Simulation summary

1. B7K2MgP9 (space group P1, no. 1): r²SCAN+rVV10 bulk modulus B 65 GPa
2. Ag3Mn2F7 (space group I4/mmm): r²SCAN+U site magnetic moment (max.) 4.17 μ_B, saturation magnetization 0.00 T, magnetic energy difference ΔE = E_other − E_FM (lowest-energy other order) -29 meV per magnetic atom
3. ReSiTa (space group P-62m, no. 189): r2SCAN meta-GGA calculated density 14.84 g/cm³, cohesive energy 7.25 eV atom⁻¹, density of states at the Fermi level 0.734 per eV per atom
4. epsilon-FeHO2 (space group Pmn21, no. 31): DFT (HSE06) E_g (HSE06 starting point for G₀W₀) 3.21 eV
5. O3PdSr2 (space group Immm, no. 71): r²SCAN+rVV10 calculated density 6.13 g/cm³, energy above the convex hull of competing phases -39 meV/atom, cohesive energy 5.15 eV atom⁻¹ [measured: density = 6.06 g/cm³ (X-ray density, X-ray powder diffraction)]
6. Bi4Ti3Tm (space group Fmmm, no. 69): DFT (PBEsol) (remark: 4f moments left out) magnetic moment 0.00 μ_B/atom
7. BrFeSe (space group Pmn21, no. 31): r²SCAN+rVV10 mean atomic volume 26.7 Å³/atom
8. Br2Pt2Se (space group I-4m2, no. 119): an optimally tuned hybrid with spin-orbit coupling calculated VBM–CBM gap 1.82 eV
9. Bi2La2PdPt (space group P3m1, no. 156): HSE06 with spin-orbit coupling calculated VBM–CBM gap 0.00 eV
10. BiO4Ta (space group P21, no. 4): r2SCAN meta-GGA E_f -2.33 eV atom⁻¹
11. As2Cr5Mn (space group P-4m2, no. 115): DFT (PBE) E_f -0.04 eV atom⁻¹
12. Rb2MnF5 (space group P4/mmm), element: Mn: PBEsol+U+V average Hubbard interaction ⟨U⟩ by the linear-response (LR) method 5.34 eV, mean extended Hubbard parameter V for metal–ligand pairs (linear response) 1.40 eV, d-orbital contribution to the valence band maximum from PBEsol+U+V 45 %
13. FeOsSiTi (space group F-43m, no. 216): r2SCAN meta-GGA calculated VBM–CBM gap 0.59 eV
14. FeOCl-type INZr: vdW-DF3-opt2 calculated density 5.34 g/cm³, energy above the convex hull of competing phases -116 meV/atom [measured: density = 5.31 g/cm³ (FeOCl type, X-ray density, X-ray powder diffraction)]
15. AlNaO6Pd2 (space group R3, no. 146): r²SCAN+rVV10 bulk modulus B 177 GPa
16. F6HfSr (space group P-31c, no. 163): HSE06 hybrid DFT mean atomic volume 20.9 Å³/atom [measured: F6HfSr (P21/c): volume = 15.94 Å³/atom (293 K, diffraction)]
17. LaMgNaSb2 (space group P21/m, no. 11): r2SCAN meta-GGA magnetic moment 0.00 μ_B/atom
18. Cu3IrMn4O12 (space group R-3, no. 148): r2SCAN meta-GGA site magnetic moment (max.) 4.51 μ_B, saturation magnetization 0.00 T, abs((N_↑ − N_↓)/(N_↑ + N_↓)) at E_F 3 %, magnetic energy difference ΔE = E_other − E_FM (lowest-energy other order) -6 meV per magnetic atom
19. BrCu2GaS2 (space group I-4m2, no. 119): r²SCAN+rVV10, fully quasi-harmonic fully quasi-harmonic mean linear thermal expansivity at T = 300 K computed with r2SCAN 10.6 ppm/°C
20. Cl4PdTl2 (space group P4/mmm, no. 123): DD-r²SCANH with spin-orbit coupling DD-r²SCANH direct–fundamental gap difference E_g,dir − E_g 0.84 eV
21. F2FeO6S2 (space group C2, no. 5): B3LYP site magnetic moment (max.) 3.51 μ_B, saturation magnetization 0.00 T, magnetic energy difference ΔE = E_other − E_FM (lowest-energy other order) -2 meV per magnetic atom
22. F6RbSb (space group Cmcm, no. 63): DFT (PBE) magnetic moment 0.00 μ_B/atom
23. O5Ta2 (space group I41/amd, no. 141): HSE06 hybrid DFT calculated direct band gap 4.32 eV [measured: O5Ta2 (Amm2): band gap = 4.0 eV (powder, diffuse reflectance)]
24. Mg2ZnN2 (space group I4/mmm): BEEF-vdW calculated density 2.85 g/cm³